How well do first-principles methods describe Rb2Mn(SO4)F3 (P21/c)?

### Volume
| source | value | notes |
|---|---|---|
| r²SCAN+U+rVV10 | 15.85 Å³/atom | calculated |
| r²SCAN+U | 16.32 Å³/atom | calculated |
| experiment | 16.07 Å³/atom | diffraction |